Calculated properties

Calculations on ScNbO$_{4}$ (space group I4$_{1}$/amd) with HSE06 yield a theoretical E$_{gap}$ of 5.17 eV. In the lab, ScNbO4 (monoclinic wolframite-type, P2/c) shows a band gap of 4.8 eV (powder, UV-vis diffuse reflectance). With HSE06, we obtain for CsRbNa$_{2}$S$_{2}$ (space group P4mm) a theoretical E$_{gap}$ of 3.38 eV. Calculations on ZrTiVSi$_{6}$ (space group Cm) with r²SCAN yield a theoretical E$_{gap}$ of 0.00 eV. Calculations on SrAu$_{5}$Zn (space group I$\bar{4}$m2) with HSE12s+SOC yield a theoretical E$_{gap}$ of 0.00 eV. Calculations on GeSi$_{7}$ (space group Cm) with r2SCAN0 yield a theoretical E$_{gap}$ of 1.86 eV. With HSE06, we obtain for BaO3 (space group Aea2) a theoretical E$_{gap}$ of 4.32 eV. With r²SCAN, we obtain for SrMgCu2Ga2 (space group P-3m1) a theoretical E$_{gap}$ of 0.00 eV. With RS-DDH, we obtain for Ge$_{2}$CN$_{4}$ (space group Aea2) (on the lattice of Si2CN4) a theoretical E$_{gap}$ of 6.18 eV. With HSE06, we obtain for Lu$_{3}$ScS$_{4}$F$_{4}$ (space group I4mm) a theoretical E$_{gap}$ of 2.04 eV. With PBEsol, we obtain for C$_{3}$Si$_{5}$Ge$_{8}$ (space group R3m) a theoretical E$_{gap}$ of 0.00 eV. Calculations on NaMnCl3 (space group R-3) (+3% biaxial strain in the (11-20) plane) with PBEsol yield a theoretical E$_{gap}$ of 2.04 eV. Calculations on VCo$_{3}$Ga$_{2}$ (space group Cmmm) with mBEEF yield a theoretical E$_{gap}$ of 0.00 eV. Calculations on HfZrPt$_{2}$Ga$_{4}$ (space group Amm2) with HSE06 yield a theoretical E$_{gap}$ of 0.00 eV. With r²SCAN, we obtain for InBN$_{2}$ (space group P$\bar{4}$m2) (at 3 GPa) a theoretical E$_{gap}$ of 1.17 eV. With r²SCAN, we obtain for Au$_{2}$InGaSeTe$_{3}$ (space group P1) (at 6 GPa) a theoretical E$_{gap}$ of 0.70 eV. With HISS, we obtain for CdSnS$_{2}$ (space group R$\bar{3}$m) (on the lattice of PbSnS2) a theoretical E$_{gap}$ of 1.19 eV. Calculations on Zn6Se2TeS3 (space group P1) with GAM yield a theoretical E$_{gap}$ of 1.44 eV. With r2SCAN+rVV10, we obtain for SrZnAsF (space group P4/nmm) a theoretical E$_{gap}$ of 1.07 eV. Calculations on antifluorite Rb2Te (space group Fm-3m) with GLLB-SC yield a theoretical E$_{gap}$ of 4.90 eV. In experiments on Rb2Te (phase not stated), the band gap is 3.3 eV. Calculations on ZnHg$_{4}$S$_{4}$Te (space group I$\bar{4}$) with LC-ωPBE yield a theoretical E$_{gap}$ of 5.35 eV. Calculations on LaAuGa$_{6}$ (space group P4/mmm) (+1% biaxial strain in the (100) plane) with r2SCAN-L yield a theoretical E$_{gap}$ of 0.00 eV. With r²SCAN, we obtain for ScTiB$_{4}$ (space group P6/mmm) (2 + 2 superlattice) a theoretical E$_{gap}$ of 0.00 eV. With HISS+SOC, we obtain for K$_{4}$NiSb$_{2}$S$_{8}$ (space group P$\bar{1}$) a theoretical E$_{gap}$ of 3.49 eV. Calculations on GaAl$_{3}$P$_{3}$As (space group R3m) with BLYP yield a theoretical E$_{gap}$ of 1.68 eV.